NH4VO2(HPO4) (Pca21): theory against experiment

Volume
- calculated, r2SCAN+rVV10: 9.46 Å³/atom
- lab: 9.93 Å³/atom (diffraction)